DFT results

MS-B86bl gives a neutral Zr_V center in VZrO4F [C2/m, monoclinic] (28-atom cell, from the pure elements) (remark: doubtful: it includes the strain energy of another functional's geometry) an E_f of 0.7 eV.

r2SCAN+D3(BJ) predicts that the (100) surface of Mg3ZnO4 [Imm2] (7.0 Å film) has an ionization potential of 5.3 eV.

r2SCAN predicts that a neutral V_P center in pyrite-type PtP2 (24-atom cell) has an average outward displacement of the defect's nearest neighbors of 0.042 angstrom and a maximum host-atom displacement of 0.058 angstrom.

r2SCAN+rVV10 predicts that an Al_Si center in Co3Si [P6_3/mmc, hexagonal] (1 in 6) (remark: doubtful: the cells may be in different spin or electronic states, so their differences needn't come from the stated change) has a substitutional energy of -1.4 eV.

SevenNet-0 (machine-learned potential) gives lukechangite Ce2Na3C4O12F an average volume per atom of 12 Å^3/atom. When it is measured, the volume is 11.51 Å³/atom (diffraction).

mTASK predicts that Cr substituting for Ge in GeS2 [P42/nmc] (1 in 8) has a net spin magnetic moment per cell of 2 μ_B and a largest on-site spin moment of 2.588 μ_B.

rMS-RPBEl predicts that a Si_In center (14-fold site) in In3MgCa4 [R-3m, rhombohedral] (1 in 12) has a near-Fermi-level density of states (DOS, window half-width ≈ 0.4 eV) of 0.459 states/eV per atom.

r2SCAN predicts that the (010) surface of Cu4Ag5 [Fmmm, orthorhombic] (8.1 Å film) has a work function of 4.3 eV.

HSE06 gives LaRuGe [P4/nmm] a near-Fermi-level density of states (DOS, window half-width ≈ 0.2 eV) of 0.654 states/eV per atom.

PBEsol predicts that a neutral U vacancy in Rb2UO4 [I4/mmm] (35-atom cell) has a calculated max. energy gap near E_F of 1.438 eV and a calculated occupied-unoccupied gap of 0.000 eV.

HSE06 predicts that the (100) surface of Cd4HgSe5 [I-4m2] (4.3 Å film) has a calculated lowest direct bandgap of 2.443 eV.

PBEsol predicts that the (001) surface of CrBr2 [P4_2/mnm, tetragonal] (9.4 Å film) has a surface energy per unit area of 0.5 J/m^2.

r2SCAN predicts that a neutral V_Pd center in Al4Ga2PdY [P4/mmm, tetragonal] (32-atom cell) has an average outward displacement of the defect's nearest neighbors of -0.087 angstrom and a maximum host-atom displacement of 0.087 angstrom.

HSE06+D3(BJ) gives a sheet of WSTe [Imm2] (2 layers) an electron band mass of 0.41 m_e.

MACE-MPA-0 (machine-learned potential) gives HgCu2SiS4 [I-42m, tetragonal] a G_VRH of 24.28 GPa, a Young's modulus E in the Hill approximation of 65.26 GPa, a C11 of 95.21 GPa, a C12 of 65.74 GPa, a C13 of 58.75 GPa and a C33 of 78.36 GPa.

HSE06 predicts that In3Zr2Sc [Cmmm, orthorhombic] has a calculated E_g of 0.0 eV.

N12 predicts that Ni8Zr [I4/mmm, tetragonal] has a near-Fermi-level density of states (DOS, window half-width ≈ 0.4 eV) of 1.457 states/eV per atom, a degree of spin polarisation around E_F of -19.61 % and a largest on-site spin moment of 0.224 μ_B.

HSE06 predicts that a Ti_Pb center in PbSe2 [I4/mcm, tetragonal] (1 in 8) (remark: doubtful: it includes the strain energy of another functional's geometry) has a substitutional energy of 0.0 eV.

LDA gives a Ge_S center in Ga2S2Te [I4_1md, tetragonal] (1 in 16) a calculated max. energy gap near E_F of 1.549 eV and a calculated occupied-unoccupied gap of 1.549 eV.

HSE06 predicts that a (100) film of Pd4Au5 (about 8 Å thick ({110} on the underlying cubic axes), with Cu for the outermost Au) has a calculated E_g of 0.0 eV.

r2SCAN predicts that the (11-20) surface of Zn2RbCsP2 [P-3m1, trigonal] (6.1 Å film) has a CBM depth below vacuum of 2.2 eV.

HSE12s predicts that the (10-11) surface of InAg4 [R-3m, rhombohedral] (7.7 Å film) has a calculated E_g of 0.0 eV.

SOGGA predicts that the (100) surface of CaRh2GaSi [P4/nmm] (8.2 Å film) has a work function of 3.9 eV.

r2SCAN+SOC gives the (101) surface of V4MoIr5 [P4/mmm] (10.8 Å film) (remark: doubtful: it includes the strain energy of another functional's geometry) a surface energy per unit area of 3.0 J/m^2.

LDA predicts that the (10-10) surface of Zn3Ni2IrZr3 [P-62m, hexagonal] (18.3 Å film) has a work function of 3.5 eV.

HSE12s predicts that the (010) surface of ZnCaAs [C2/m, monoclinic] (10.5 Å film) (remark: doubtful: it includes the strain energy of another functional's geometry) has a surface energy per unit area of 0.7 J/m^2.

PBEsol predicts that a Si_Nb center in NbS [P3m1, trigonal] (1 in 18) has a substitutional energy of 2.8 eV.

r2SCAN predicts that a Ru_Cu center in B2 CuPd (1 in 16) has a length of lattice vector a of 2.990 angstrom, a mean dopant-site bond length (CN = 8) of 2.624 angstrom and a relative change in mean atomic volume of 1.036 %.

HSE06 gives a Zr_La center (next to 7 Ga) in Ga3RhLa4 [Pmm2, orthorhombic] (1 in 16) a substitutional energy of 0.8 eV.

PBEsol predicts that a Pd_Ru center in Co5RuTa2 [Cmmm, orthorhombic] (1 in 4) has a near-Fermi-level density of states (DOS, window half-width ≈ 0.4 eV) of 1.073 states/eV per atom.

r2SCAN+SOC gives the (010) surface of Cd3Se2Te [Imm2] (6.6 Å film) (remark: doubtful: it includes the strain energy of another functional's geometry) a surface energy per unit area of 0.4 J/m^2.

r2SCAN-L gives GeSbTe3 [R3m, rhombohedral] a calculated E_g of 0.0 eV.